Crystal & Space group & System & Functional & Result & experiment \\
\hline
α-PbO2-type SnO2 & - & +1% (010) biaxial strain & DFT-PBEsol & a 4.795 Å; b lattice parameter 5.703 Å; cell parameter along the c axis 5.307 Å; density 6.899 g cm⁻³; average nearest-neighbour interatomic distance 2.049 Å; minimum distance from O to its nearest neighbors 2.049 Å & SnO2 (Pbcn): a = 4.714, b = 5.727, c = 5.214 Å (powder, X-ray diffraction, on the paper's own axes); unstrained SnO2 (phase not stated): density 6950 kg/m³ (tetragonal) \\
Ba3NiP2O9 & P63/mmc & - & PBE+U & largest atomic spin magnetic moment 1.830 μB & - \\